DFT results

PET-OMat-S (machine-learned potential) run on Ta2NbAl9 (Fmmm), +1.6% uniaxial strain along [001] finished: mean atomic volume = 16.2 Å³/atom
PBE+D3 run on fluorite CdF2 (Fm-3m) finished: mean atomic volume = 13.6 Å³/atom; vs experiment: volume = 13.03 Å³/atom (diffraction)
vdW-DF run on γ-AlH3, uniaxial strain ε = +1% along [100] finished: strain energy per atom = 0.231 meV per atom, applied uniaxial stress (σ > 0 for tension) = 0.722 GPa
PET-OMAD-S (machine-learned potential) run on zeta′-Au5Sn, -2.25% (0001) biaxial strain finished: mean atomic volume = 17.6 Å³/atom; vs experiment: unstrained Au5Sn (R32): volume = 17.88 Å³/atom (diffraction)
DFT (PBEsol) run on monoclinic Ta2Ti2CN3 (Cm) finished: mass per unit volume = 9.015 g/cm³, average nearest-neighbour interatomic distance = 2.045 Å, cell parameter a = 10.56 Å, lattice parameter b = 3.560 Å, unit-cell parameter c = 6.185 Å, interaxial angle β in the conventional cell = 125.8 °
r²SCAN+D4 run on InBiSb4Se6Te3, sheet, +2.4% biaxial strain in its plane (remark: doubtful) finished: CBM depth below vacuum = 4.84 eV
DFT (PBEsol) run on orthorhombic RuCo2Si6 (Immm) finished: mean atomic volume = 13.2 Å³/atom
DFT (r2SCAN) run on CoMnP (P-62m), started as Amm2 (remark: doubtful: it includes the strain energy of another functional's geometry) finished: relative energy E_rel (reference: P-62m structure) = 0.31 meV per atom
DFT-LDA run on monoclinic NbPt3S6Se2 (P2/m) (remark: doubtful) finished: DOS near EF (about ±0.4 eV) = 0.368 states/eV per atom
DFT (PBE) run on Ag2PdSn (Pm) finished: mean atomic volume = 18.5 Å³/atom
vdW-DF-cx run on trigonal NiCl2 (P-3m1) finished: net spin moment = 0.67 μB/atom
SevenNet-0 (machine-learned potential) run on Ba2PbTiO6 (P4mm) finished: mean atomic volume = 15.1 Å³/atom
DFT (PBEsol) run on triclinic Ag2PbP2O7 (P-1), uniaxial strain ε = -1% along [100] (remark: doubtful) finished: mh* (harmonic average over directions) = 7.001 mₑ
DFT (r2SCAN) run on rutile NiF2 (P42/mnm) finished: net spin moment = 0.00 μB/atom
DFT (PBE) run on L12 Pt3Mn (Pm-3m), AFM, alternating (001) planes finished: DOS near EF (about ±0.4 eV) = 0.902 states/eV per atom, maximum local spin moment = 3.675 Bohr magnetons, energy referenced to the solution from a ferromagnetic initial guess = 27.33 meV per Mn atom; vs experiment: Pt3Mn (Cu3Au type, Pm-3m): ordered moment = 3.6 μB (for Mn, 77 K, neutron diffraction and magnetization)
r²SCAN+rVV10 run on rhombohedral GaS (R-3m) (remark: without LO-TO splitting) finished: ω_max(Γ) = 366 1/cm; vs experiment: GaS (3R rhombohedral R-3m): highest zone-centre phonon = 362 cm⁻¹ (film, Raman)